Computed values

| Formula | Symmetry | System | Theory | Remark | Result | experiment |
|---|---|---|---|---|---|---|
| Sc3Pt4Zn2 | C2/m | - | HSE06 | - | ΔH<sub>f</sub> -1.1 eV/atom | - |
| NiAl<sub>3</sub> | Pmmm | ε<sub>biax</sub> = +1.6% in the (001) plane | vdW-DF | - | min. optical phonon freq. at Γ (imag. as negative) 108.6 cm-1 | - |
| KLaSn<sub>2</sub>O<sub>6</sub> | I-42m | ε<sub>biax</sub> = -1% in the (001) plane | PBEsol | doubtful | m<sub>h</sub>* (harmonic average over directions) 1.394 m0 | - |
| C<sub>4</sub>H<sub>5</sub>N<sub>2</sub>O<sub>3</sub>P | P2<sub>1</sub>/c | P = 4 GPa | PET-MAD-S 1.6+D3(BJ) (machine-learned potential) | - | average volume per atom 9 Å³ per atom | C4H5N2O3P (P21/c) at ambient pressure: volume = 10.90 Å³/atom (293 K, diffraction) |
| Mn2Fe5In | I4/mmm | on the lattice of Mn2Fe5Al | PBEsol | - | Debye temperature derived from elastic moduli 425.4 K | - |
| AlGeNO<sub>2</sub> | Imma | - | r2SCAN | doubtful: the gap is so narrow that the bands may be crossed or inverted | calculated minimum direct energy gap 0.036 eV | - |
| TaNbZn<sub>6</sub> | P4/mmm | - | HSE12s | - | average volume per atom 15 Å³ per atom | - |
| LuBiO<sub>4</sub> | I4<sub>1</sub>/amd | - | MS-PBEl | - | ΔH<sub>f</sub> -1.7 eV/atom | - |
| CSe2 | P42/mnm | at 1 GPa | HSE06+D3 | - | calculated band gap 2.8 eV | - |
| FeCoPt<sub>5</sub> | R3m | - | PBEsol | - | near-Fermi-level density of states (DOS, window half-width ≈ 0.2 eV) 1.018 states/eV per atom; spin polarization P close to the Fermi level -21.53 %; largest on-site spin moment 2.918 Bohr magnetons | - |
| SnPt<sub>2</sub>Se<sub>6</sub> | C2/m | -0.5% strain applied along the [010] axis | r²SCAN+D3(BJ) | - | unit cell dimension a 11.82 Å; lattice constant b 3.728 Å; lattice constant c 10.38 Å; crystal density 7.780 g/cc; average distance from each atom to its closest neighbor 2.529 Å; shortest Pt nearest-neighbour distance 2.502 Å | - |
| NaAc<sub>2</sub>RuSe<sub>6</sub> | Fm-3m | - | r2SCAN | not the ground state | average volume per atom 26 Å³ per atom | - |
| face-centered cubic Pt | - | - | GFN1-xTB (tight binding) | - | stiffness matrix element C11 194.8 GPa; stiffness matrix element C12 193.9 GPa; stiffness matrix element C44 -32.93 GPa | C11 = 346 GPa (single crystal), C12 = 250.7 GPa (single crystal, 300 K), C44 = 76.5 GPa (single crystal, 300 K) |
| WIrCoCu | F-43m | P = 2 GPa | LDA | - | near-Fermi-level density of states (DOS, window half-width ≈ 0.2 eV) 0.752 states/eV per atom; mean carrier speed at the Fermi energy 2.438 10⁵ m/s; spin polarization P close to the Fermi level 21.56 %; largest on-site spin moment 0.788 Bohr magnetons | - |
| MnGa<sub>4</sub> | Im-3m | ε<sub>biax</sub> = +1% in the (110) plane | PBEsol | not the ground state | strain energy 2.228 meV per atom; avg. in-plane stress (+ = tension) 2.123 GPa | - |
| MgCoNi2B | P4/mmm | - | PBEsol | - | ΔH<sub>f</sub> -0.2 eV/atom | - |